Computed values

| compound | space group | case | theory | remark | result | measured |
|---|---|---|---|---|---|---|
| BP | P42/mnm | - | PBEsol | - | atomic volume 12.2 Å3/atom | BP (F-43m): volume = 11.68 Å³/atom (diffraction) |
| PbSi5 | Fmm2 | at 0.5 GPa | PET-OMat-S (machine-learned potential) | - | atomic volume 24.4 Å3/atom | - |
| Al1 Cu1 Ru1 | Imma, no. 74 | +0.5% uniaxial strain along [001] | PBEsol | - | atomic volume 12.8 Å3/atom | - |
| In2S | Fmm2 | - | HSE06 | - | D(E) averaged from about 0.2 eV below to about 0.2 eV above E_F 0.191 states/eV per atom; ⟨v_F⟩ 7.724 10⁵ m/s | - |
| Bi2 Ni1 O6 | Pnnm, no. 58 | - | r2SCAN | - | cell length a 5.311 Å; b-axis lattice constant 5.553 Å; length of lattice vector c 8.488 Å; crystallographic density D_x 7.598 g/cm³; nearest-neighbor distance averaged over all atoms 1.948 Å | - |
| Mn1 O4 Ti1 | P2_1/c, no. 14 | - | r2SCAN | - | shortest Mn–X distance (X in the first shell) 1.872 Å; longest Mn bond length in the first coordination shell 1.914 Å | - |
| Cd1 Ga4 Se7 | C2/c, no. 15 | - | rMS-RPBEl | doubtful: it includes the strain energy of another functional's geometry | formation energy -0.46 eV per atom | - |
| MgCu2-type ScNi2 | - | at 10 GPa | LDA | - | atomic volume 12.1 Å3/atom | ScNi2 (Fd-3m) at ambient pressure: volume = 13.84 Å³/atom (diffraction) |
| Cu2 Gd1 | Imma, no. 74 | +1.5% biaxial strain in the (001) plane | r2SCAN | - | magnetic moment per atom 2.48 μ_B/atom | - |
| Nb2 Ru3 Sn2 | R3m, no. 160 | - | PET-OMAD-S (machine-learned potential) | - | softest optical mode frequency at q = 0 (negative if unstable) 107.3 1/cm | - |
| Co3 Cu1 Pt2 | C2/m, no. 12 | -1.5% biaxial strain in the (001) plane | r2SCAN | - | D(E) averaged from about 0.2 eV below to about 0.2 eV above E_F 0.641 states/eV per atom; spin polarization near E_F -56.12 %; maximum local spin moment 2.015 μB; ΔE vs. the undeformed cell 6.107 meV per atom; average in-plane normal stress (+ tensile, − compressive) -5.127 GPa | - |
| As2 Hg4 Sr1 | R-3m, no. 166 | -2.4% uniaxial strain along [11-20] | PET-OMAD-S (machine-learned potential) | - | atomic volume 24.2 Å3/atom | - |
| N6 Zn1 | C2, no. 5 | at 2 GPa | HSE06 | - | computed minimum direct energy gap 4.533 eV; median of the energy distribution of optical transitions 7.148 eV | - |
| Au1 Fe1 Sb4 | P2/m, no. 10 | - | optB88-vdW | doubtful: it includes the strain energy of another functional's geometry | formation energy 0.13 eV per atom | - |
| LiEuBi | P63/mmc | - | r2SCAN | - | D(E) averaged from about 0.2 eV below to about 0.2 eV above E_F 0.999 states/eV per atom; spin polarization near E_F 99.99 %; maximum local spin moment 6.577 μB | - |
| C4H10N2O2 | Pnma, no. 62 | +1.6% biaxial strain in the (100) plane, other dimensions held | rVV10 | - | harmonic average of the effective mass of holes over crystal directions 3.276 m₀; ΔE vs. the undeformed cell 0.800 meV per atom; average in-plane normal stress (+ tensile, − compressive) 0.849 GPa | - |